Crystal; Space group; Case; Theory; Remark; Result; measured
ordered Hf0.5Ti0.5N; Cm, no. 8; -; SevenNet-0 (machine-learned potential); -; formation energy per atom -1.80 eV/atom; -
Ba3ZrHf2O9; P4/mmm; -1.5% uniaxial strain along [001]; PET-MAD-S 1.6+D3(BJ) (machine-learned potential); -; cell volume per atom 14.4 A^3/atom; -
InGaAlP3; P3m1, no. 156; -; DFT (r2SCAN); -; reciprocal of the direction-averaged inverse hole effective mass 0.283 mₑ; -
Mg3N2O8; P2_1/c, no. 14; -1% uniaxial strain along [001]; DFT-PBE; -; cell volume per atom 10.9 A^3/atom; -
NbSe2 (niobium(IV) selenide); -; atomically thin sheet; PET-MAD-S 1.6 (machine-learned potential); without LO-TO splitting; top zone-centre optical mode 277 cm-1; -
EuSrAsI; R3m, no. 160; +6.75% shear strain between [1-100] and [0001]; DFT-PBEsol; -; net spin moment 1.75 μB per atom; -
FePt (iron platinum); Pm-3m, no. 221; -; DFT-PBEsol; not the ground state; "crystallographic density D_x 15.26 g/cm3; mean nearest-neighbour distance 2.608 Å; lattice parameter a 3.011 Å; average distance from the Pt site to its 8 nearest neighbors 2.608 Å"; FePt (tetraferroplatinum, tetragonal, P4/mmm): density = 15.16 g/cm³
SnSrTi2O6; P4mm; -; DFT-PBEsol; -; "crystallographic density D_x 5.464 g/cm3; mean nearest-neighbour distance 2.013 Å; lattice parameter a 3.873 Å; average distance from the Sn site to its 12 nearest neighbors 2.799 Å"; -
TaNbN2; P-6; -; r2SCAN+SOC; -; average DOS within approximately ±0.4 eV of the Fermi level 0.113 states/eV per atom; -
ordered InSb0.25As0.75; P-43m, no. 215; -; DFT-PBE; -; bulk elastic modulus 46 GPa; -
GeSi7; R3m; +1% biaxial strain in the (0001) plane; DFT (LDA); -; strain perpendicular to the (0001) plane -0.453 %; -
anatase TiO2; I41/amd; -; PBE+U; doubtful: it includes the strain energy of another functional's geometry; relative energy E_rel (reference: Pnma structure) -39.23 meV per atom; -
HgRuAs2; R3m; -; DFT-PBEsol; -; cell volume per atom 23.2 A^3/atom; -
YAl4N5; I4/m; -; DFT-PBE; -; cell volume per atom 9.9 A^3/atom; -
Pb2ZrRuO6; I4mm, no. 107; -; TPSS; doubtful: it includes the strain energy of another functional's geometry; formation energy per atom -1.79 eV/atom; -
Zr2Ag; I4/mmm, no. 139; -; DFT-PBE; -; "lattice parameter a 3.263 Å; c 12.11 Å; crystallographic density D_x 7.477 g/cm3; mean nearest-neighbour distance 3.040 Å; shortest Ag–neighbor distance in the first coordination shell 3.040 Å; longest Ag–neighbour distance in the first coordination sphere 3.263 Å"; a = 3.246, c = 12.004 Å (MoSi2 type)
Zr3Se5S; -; atomically thin sheet; revTPSS; -; ionization potential (IP) 5.81 eV; -
BaSrFeBiO6; F-43m, no. 216; -; rVV10+U; not the ground state; maximum local spin moment 3.434 μB; -
CdMnTe2; Cm; -; DFT-PBEsol; doubtful: the k-points may have missed a band edge, or a crossing of bands; reciprocal of the direction-averaged inverse hole effective mass 0.394 mₑ; -
magnesium metagermanate ilmenite; -; -; PET-OMAD-S (machine-learned potential); -; cell volume per atom 9.8 A^3/atom; volume = 9.67 Å³/atom (diffraction)
AgLiSb2F12; R-3m, no. 166; at 5 GPa; DFT-PBEsol; -; "lattice parameter a 5.393 Å; c 29.50 Å; crystallographic density D_x 3.931 g/cm3; mean nearest-neighbour distance 1.918 Å; shortest F–neighbor distance in the first coordination shell 1.890 Å; longest F–neighbour distance in the first coordination sphere 1.907 Å"; -
NbAsI; P3m1, no. 156; -; DFT (LDA); -; "average DOS within approximately ±0.2 eV of the Fermi level 0.787 states/eV per atom; ⟨v_F⟩ 3.568 10⁵ m/s"; -
HfZrN2; P4/mmm; on the lattice of HfTiN2; PET-OMat-S (machine-learned potential); -; "elastic stiffness constant C44 105.9 GPa; Poisson's ratio from the Hill-averaged bulk and shear moduli 0.310; aggregate compressional wave velocity V_P 7.275 km/s; transverse elastic wave velocity in the polycrystal 3.818 km/s; elastic-constant Debye temperature T_D 575.5 K"; -
CrMoC; P3m1, no. 156; on the lattice of HfMoC; WC; -; "average DOS within approximately ±0.2 eV of the Fermi level 0.928 states/eV per atom; ⟨v_F⟩ 2.463 10⁵ m/s; spin polarisation near the Fermi level 55.38 %; maximum local spin moment 1.411 μB"; -